Task: estimate the r2SCAN meta-GGA result for MgZnO2 (C2/m) (+3% biaxial strain in the (001) plane, other dimensions held).
Answer: theoretical direct gap Eg,dir 2.531 eV
Experimentally, MgZnO2 (alloy, P63mc) has a band gap of 4.5 eV (film).

Task: estimate the DD-PBE0 result for LuBiO4 (I41/amd).
Answer: theoretical direct gap Eg,dir 2.355 eV

Task: estimate the HSE06 hybrid DFT result for CaLiBi (P4/nmm).
Answer: theoretical direct gap Eg,dir 1.393 eV

Task: estimate the HSE12s result for monoclinic BaSr2Mg3O6 (No. 5) (under +3% shear between [100] and [010]).
Answer: theoretical direct gap Eg,dir 5.051 eV and direction-averaged hole mass mh (harmonic mean) 2.820 m₀

Task: estimate the SOGGA result for Ga4Al3As7 (R3) (at 4 GPa).
Answer: theoretical direct gap Eg,dir 1.522 eV

Q: What does LC-ωPBE give for rhombohedral Ag2TeCl6 (No. 148)?
A: The theoretical direct gap Eg,dir is 8.138 eV.

Task: estimate the HSE06 hybrid DFT result for PbO2 (I41/amd).
Answer: theoretical direct gap Eg,dir 1.341 eV

Q: What does revTPSS give for Ag3TiF7 (R3m)?
A: The theoretical direct gap Eg,dir is 1.530 eV.

Q: What does CAM-B3LYP give for monoclinic Al6As5Sb (No. 6)?
A: The theoretical direct gap Eg,dir is 4.355 eV and the optical transition energy (median) is 7.864 eV.

Q: What does GGA-PBEsol give for rhombohedral Al4C3 (R-3m) (+2.4% shear strain between [1-100] and [11-20])?
A: The theoretical direct gap Eg,dir is 1.868 eV.

Task: estimate the HISS+SOC result for MgCd2Te3 (C2) (+4.5% shear strain between [100] and [010]).
Answer: theoretical direct gap Eg,dir 1.771 eV and direction-averaged hole mass mh (harmonic mean) 0.377 m₀

Task: estimate the rSCAN result for monoclinic ZnSb2O6 (No. 12).
Answer: theoretical direct gap Eg,dir 1.483 eV
When ZnSb2O6 (tri-rutile, P42/mnm) is measured, the band gap is 3.38 eV (single crystal, optical absorption).

Task: estimate the r2SCAN meta-GGA result for orthorhombic CuInSnSe4 (No. 74) (constrained to the CuInSnS4 lattice).
Answer: theoretical direct gap Eg,dir 0.510 eV

Q: What does HSE06 hybrid DFT give for tetragonal Cu2MoTe4 (No. 121)?
A: The theoretical direct gap Eg,dir is 0.903 eV.

Task: estimate the RS-DDH result for orthorhombic CH3SiNO (No. 62) ((001) plane strained biaxially by +2%, remaining dimensions unchanged).
Answer: theoretical direct gap Eg,dir 9.428 eV

Task: estimate the HSE06 hybrid DFT result for NaAgSe (Cmme) (on the lattice of NaAgS).
Answer: theoretical direct gap Eg,dir 3.171 eV

Q: What does TASK give for trigonal InAlB2N4 (No. 156)?
A: The theoretical direct gap Eg,dir is 1.499 eV.

Task: estimate the GGA-PBEsol result for Si2Ge3 (R3m).
Answer: theoretical direct gap Eg,dir 0.668 eV

Q: What does DD-r2SCANH give for monoclinic NaZrPO5 (No. 15) ((001) biaxial strain, ε = +2.4%)?
A: The theoretical direct gap Eg,dir is 7.450 eV and the optical transition energy (median) is 13.69 eV.

Task: estimate the rSCAN result for tetragonal Sr2Ca2Sb2Te (No. 139).
Answer: theoretical direct gap Eg,dir 0.900 eV

Task: estimate the HSEsol result for rhombohedral BeHg6Te7 (No. 146).
Answer: theoretical direct gap Eg,dir 0.414 eV

Task: estimate the rVV10 result for tetragonal CdSn3O4 (No. 107) (pressure: 4 GPa).
Answer: theoretical direct gap Eg,dir 1.190 eV

Q: What does r2SCAN meta-GGA give for C4H6As10 (P21/c) (at 2 GPa) (remark: doubtful: the gap is so narrow that the bands may be crossed or inverted)?
A: The theoretical direct gap Eg,dir is 0.072 eV.

Task: estimate the B3LYP result for InScZnO4 (R3m).
Answer: theoretical direct gap Eg,dir 3.829 eV